Simulation summary

| Formula | Symmetry | System | Functional | Enthalpy of formation [eV per atom] | measured |
|---|---|---|---|---|---|
| AlNb2ScTe6 | P3m1 | - | r²SCAN+rVV10 | -0.75 | - |
| BaCuFeO3 | Ima2 | - | r²SCAN+U | -1.86 | - |
| GeIr5Mo4 | P2_1 | - | r²SCAN | -0.30 | - |
| V2MoO7 | P21/c | - | r²SCAN+U+rVV10 | -2.22 | - |
| MoTc2 | I4/mmm | no spin | r²SCAN | 0.12 | - |
| Ba2Hf7O16 | R-3 | - | r²SCAN | -3.70 | - |
| BiIr2O7 | C2/c | - | r²SCAN+rVV10 | -0.93 | - |
| Na4MgWO6 | Fdd2 | - | r²SCAN+rVV10 | -2.33 | - |
| LiN4Ta3 | Pmma | - | r²SCAN | -1.36 | - |
| beta-germanium diselenide | P2_1/c | no spin | r²SCAN+rVV10 | -0.29 | GeSe2 (P21/c): formation enthalpy -102 kJ/mol (by combustion calorimetry in fluorine) |
| Ca2MgZnAs2Cl2 | P21/m | - | HSE06 | -1.52 | - |
| Mn4PdPtRh2 | I4/mmm | - | r²SCAN | -0.54 | - |